Calculated properties

crystal  space group  case  functional  bulk modulus B_0 [GPa]  experiment
Hf5 N8 Si1  F-43m, No. 216  -  GGA-PBE  224  -
lead monoxide  P42/mmc, No. 131  -  GGA-PBEsol  63  PbO (massicot, Pbcm): bulk modulus 23 GPa (compression)
ordered Ge0.875Sn0.125  Pmn21, No. 31  -  PET-OMAD-S (machine-learned potential)  58  -
CrMoN2  Cc  -  SevenNet-l3i5 (machine-learned potential)  312  -
Ge3Si  P-4m2  -  vdW-DF  56  -
Ag1 Hf2 Ir1 Sn2  R3m, No. 160  -  PET-OMat-S+D3(BJ) (machine-learned potential)  124  -
ordered Si0.5Ge0.5  P21, No. 4  -  PET-OMat-S (machine-learned potential)  59  -
Ag2 K3 O2 Rb3  P4mm, No. 99  -  MACE-MPA-0 (machine-learned potential)  13  -
Ag1 Al1 Cu1  P3m1, No. 156  -  PET-OMat-S (machine-learned potential)  107  -
ordered Ta0.5Nb0.5W  P2/m, No. 10  -  SevenNet-0 (machine-learned potential)  251  -
zinc(II) selenide  F-43m, No. 216  using the ZnS cell parameters  GGA-PBE  111  unstrained ZnSe (F-43m): bulk modulus 62.4 GPa
C4 Ge2 Hf1 Si5  Pmm2, No. 25  -  PET-OMat-S (machine-learned potential)  131  -